First-principles data

Compound & Symmetry & Case & Functional & Result & expt. \\
\hline
orthorhombic SeO₂ (selenious anhydride) & Pmc2₁, no. 26 & under an applied pressure of 2 GPa & HSE06+D3 & lattice parameter along the a axis 5.021 Å; b 4.432 Å; c 7.370 Å; theoretical density 4.494 g/cm3; mean nearest-neighbor separation 1.677 Å; shortest O–neighbor distance in the first coordination shell 1.620 Å & SeO2 (downeyite, P42/mbc) at ambient pressure: density = 4.161 g/cm³ (X-ray) \\
trigonal SnPt₂SSe₅ & P3m1, no. 156 & biaxially strained by -3.6% in the (0001) plane & HSE06+D3 & lattice parameter along the a axis 3.574 Å; c 17.88 Å; theoretical density 7.855 g/cm3; mean nearest-neighbor separation 2.508 Å; shortest Se–neighbor distance in the first coordination shell 2.460 Å; maximum first-shell bond length around selenium 2.640 Å & - \\
monoclinic Ag₂In₃Sn & C2/m, no. 12 & - & DFT-r2SCAN & lattice parameter along the a axis 10.26 Å; b 4.477 Å; c 6.169 Å; theoretical density 8.235 g/cm3; mean nearest-neighbor separation 3.009 Å; lattice parameter β (conventional cell) 104.9 ° & - \\
tetragonal Mg₄MnSe₄Te & I-4, no. 82 & - & DFT-PBEsol & lattice parameter along the a axis 9.491 Å; c 5.991 Å; theoretical density 3.666 g/cm3; mean nearest-neighbor separation 2.560 Å & - \\
tetragonal Zn₂HgS₂Te & I-4m2, no. 119 & under an applied pressure of 1.5 GPa & DFT-HSE06 & lattice parameter along the a axis 4.091 Å; c 17.35 Å; theoretical density 5.980 g/cm3; mean nearest-neighbor separation 2.445 Å; shortest Zn–neighbor distance in the first coordination shell 2.382 Å; maximum first-shell bond length around zinc 2.596 Å & - \\
rhombohedral CaLa₂MnO₆ & R-3, no. 148 & - & DFT-PBEsol & lattice parameter along the a axis 5.755 Å; c 13.34 Å; theoretical density 6.102 g/cm3; mean nearest-neighbor separation 2.026 Å & - \\
rhombohedral LaFCl₂ & R3m, no. 160 & +1% axial strain in the [1-100] direction & HSE06+D3 & lattice parameter along the a axis 4.186 Å; c 19.58 Å; theoretical density 3.865 g/cm3; mean nearest-neighbor separation 2.688 Å; shortest Cl–neighbor distance in the first coordination shell 2.972 Å; maximum first-shell bond length around chlorine 3.012 Å & - \\
triclinic Ta₄Nb₇ & P-1, no. 2 & biaxially strained by -1% in the (001) plane & DFT-r2SCAN & lattice parameter along the a axis 2.840 Å; b 7.118 Å; c 9.899 Å; theoretical density 11.58 g/cm3; mean nearest-neighbor separation 2.825 Å; shortest Nb–neighbor distance in the first coordination shell 2.803 Å & - \\
tetragonal Sr₂SnO₄ (distrontium stannate) & P4₂/ncm, no. 138 & -1% axial strain in the [001] direction & DFT-HSE06 & lattice parameter along the a axis 5.804 Å; c 12.34 Å; theoretical density 5.717 g/cm3; mean nearest-neighbor separation 2.149 Å; shortest Sn–neighbor distance in the first coordination shell 2.040 Å; maximum first-shell bond length around tin 2.080 Å & - \\
tetragonal HfTa₂Ge₂ & P4/mbm, no. 127 & +2% axial strain in the [110] direction & DFT-r2SCAN & lattice parameter along the a axis 7.003 Å; c 3.515 Å; theoretical density 13.21 g/cm3; mean nearest-neighbor separation 2.653 Å; shortest Ta–neighbor distance in the first coordination shell 2.647 Å; maximum first-shell bond length around tantalum 2.745 Å & - \\
stannite Cu₂HgGeS₄ & - & biaxially strained by -3% in the (110) plane & DFT-HSE06 & lattice parameter along the a axis 5.504 Å; c 10.28 Å; theoretical density 5.644 g/cm3; mean nearest-neighbor separation 2.278 Å; shortest Hg–neighbor distance in the first coordination shell 2.526 Å; maximum first-shell bond length around mercury 2.555 Å & unstrained Cu2HgGeS4 (stannite, I-42m): density = 5.53 g/cm³ (300 K, X-ray); unstrained Cu2HgGeS4 (I-42m): a = 5.49 Å \\
tetragonal TiFe₂In & P4/mmm, no. 123 & spiral order, spins rotating in 90° steps & DFT-PBEsol & lattice parameter along the a axis 3.004 Å; c 5.993 Å; theoretical density 8.422 g/cm3; mean nearest-neighbor separation 2.558 Å & - \\
rhombohedral VS₂H & R3m, no. 160 & - & HSE06+D3 & lattice parameter along the a axis 3.090 Å; c 18.95 Å; theoretical density 3.688 g/cm3; mean nearest-neighbor separation 2.072 Å; shortest V–neighbor distance in the first coordination shell 1.784 Å; maximum first-shell bond length around vanadium 1.784 Å & - \\
Hf2Zr2Se7Te & Cm & -1% uniaxial strain along [001] & r2SCAN+D3(BJ) & lattice parameter along the a axis 26.04 Å; b 3.799 Å; c 6.505 Å; theoretical density 6.496 g/cm3; mean nearest-neighbor separation 2.682 Å; shortest Zr–neighbor distance in the first coordination shell 2.667 Å & - \\
triclinic Ba₅Cr₂V₃O₁₄ & P1, no. 1 & - & PBE+U & lattice parameter along the a axis 5.831 Å; b 5.847 Å; c 12.14 Å & - \\
orthorhombic MgIr₂Sn₂ & Pmmn, no. 59 & - & DFT-r2SCAN & lattice parameter along the a axis 4.317 Å; b 4.460 Å; c 9.763 Å; theoretical density 11.42 g/cm3; mean nearest-neighbor separation 2.695 Å & - \\
Cs2MgIBr3 & Immm & at 1.5 GPa & DFT-r2SCAN & lattice parameter along the a axis 5.279 Å; b 5.624 Å; c 17.54 Å; theoretical density 4.189 g/cm3; mean nearest-neighbor separation 2.916 Å; average distance from the Cs site to its 9 nearest neighbors 3.779 Å & - \\
rhombohedral CsZnCdBO₃Cl₂ & R3, no. 146 & under an applied pressure of 0.5 GPa & DFT-HSE06 & lattice parameter along the a axis 5.141 Å; c 29.28 Å; theoretical density 3.273 g/cm3; mean nearest-neighbor separation 1.976 Å; shortest Cl–neighbor distance in the first coordination shell 2.267 Å; maximum first-shell bond length around chlorine 2.456 Å & - \\
trigonal Sc₂In₃AlN₆ & P3m1, no. 156 & - & DFT-r2SCAN & lattice parameter along the a axis 3.196 Å; c 15.65 Å; theoretical density 6.539 g/cm3; mean nearest-neighbor separation 2.236 Å & - \\
monoclinic In₃Al₂P₂N₂As & Pm, no. 6 & - & DFT-r2SCAN & lattice parameter along the a axis 6.582 Å; b 3.815 Å; c 15.66 Å; theoretical density 4.801 g/cm3; mean nearest-neighbor separation 2.193 Å; lattice parameter β (conventional cell) 97.58 ° & - \\
tetragonal NOClF₄ & I4cm, no. 108 & under an applied pressure of 2 GPa & HSE06+D3 & lattice parameter along the a axis 5.996 Å; c 10.32 Å; theoretical density 2.531 g/cm3; mean nearest-neighbor separation 1.574 Å; shortest O–neighbor distance in the first coordination shell 1.086 Å; maximum first-shell bond length around oxygen 1.086 Å & - \\
ZrPdAuIn & F-43m & - & DFT-r2SCAN & lattice parameter along the a axis 6.678 Å; theoretical density 11.36 g/cm3; mean nearest-neighbor separation 2.892 Å & - \\
Cu3Se2 & R32 & +2.4% biaxial strain in the (0001) plane & DFT-r2SCAN & lattice parameter along the a axis 6.412 Å; c 7.216 Å; theoretical density 6.758 g/cm3; mean nearest-neighbor separation 2.496 Å; shortest Se–neighbor distance in the first coordination shell 2.496 Å; maximum first-shell bond length around selenium 2.500 Å & unstrained Cu3Se2 (umangite, tetragonal, P-421m): density = 6.604 g/cm³ (298 K, natural mineral) \\
Cr5B3 & I4/mcm & -1.5% biaxial strain in the (001) plane & DFT-r2SCAN & lattice parameter along the a axis 5.329 Å; c 9.964 Å; theoretical density 6.864 g/cm3; mean nearest-neighbor separation 2.060 Å; shortest B–neighbor distance in the first coordination shell 1.782 Å; maximum first-shell bond length around boron 2.491 Å & unstrained Cr5B3 (tetragonal, I4/mcm): a = 5.473 Å \\
ThCr2Si2-type BaRh₂As₂ & - & - & DFT-r2SCAN & lattice parameter along the a axis 4.053 Å; c 13.03 Å; theoretical density 7.646 g/cm3; mean nearest-neighbor separation 2.644 Å & a = 4.053, c = 12.77 Å (tetragonal ThCr2Si2 type, single crystal X-ray diffraction) \\
rhombohedral Sn₂Si₅C₄Ge₃ & R3m, no. 160 & under an applied pressure of 1 GPa & DFT-r2SCAN & lattice parameter along the a axis 3.194 Å; c 78.45 Å; theoretical density 4.628 g/cm3; mean nearest-neighbor separation 2.097 Å & - \\
tetragonal Ag₂Li₂TiS₄ & I-42m, no. 121 & -1% axial strain in the [001] direction & DFT-HSE06 & lattice parameter along the a axis 5.937 Å; c 10.84 Å; theoretical density 3.528 g/cm3; mean nearest-neighbor separation 2.371 Å; shortest Ti–neighbor distance in the first coordination shell 2.255 Å; maximum first-shell bond length around titanium 2.255 Å & - \\
InAl2P2Sb & Imm2 & - & DFT-HSE06 & lattice parameter along the a axis 4.100 Å; b 4.141 Å; c 17.50 Å; theoretical density 3.940 g/cm3; mean nearest-neighbor separation 2.473 Å & - \\
orthorhombic Ti₁₂CO₃N₂ & Cmm2, no. 35 & - & DFT-r2SCAN & lattice parameter along the a axis 6.997 Å; b 7.008 Å; c 9.075 Å; theoretical density 4.944 g/cm3; mean nearest-neighbor separation 2.062 Å; shortest Ti–neighbor distance in the first coordination shell 2.038 Å & - \\
tetragonal Ge₇Si & P-4m2, no. 115 & - & DFT-r2SCAN & lattice parameter along the a axis 3.992 Å; c 11.24 Å; theoretical density 4.973 g/cm3; mean nearest-neighbor separation 2.436 Å; shortest Si–neighbor distance in the first coordination shell 2.414 Å; maximum first-shell bond length around silicon 2.414 Å & - \\
trigonal YAgTe₂ & P-3m1, no. 164 & - & DFT-r2SCAN & lattice parameter along the a axis 4.357 Å; c 7.032 Å; theoretical density 6.492 g/cm3; mean nearest-neighbor separation 3.058 Å & YAgTe2 (trigonal, CuScS2 type, P3m1): density = 6.6 g/cm³ (X-ray) \\
triclinic SnTeS₄ & P-1, no. 2 & biaxially strained by +0.5% in the (100) plane & r2SCAN+D3(BJ) & lattice parameter along the a axis 8.214 Å; b 8.305 Å; c 9.825 Å; theoretical density 4.296 g/cm3; mean nearest-neighbor separation 2.559 Å; shortest Te–neighbor distance in the first coordination shell 2.557 Å & - \\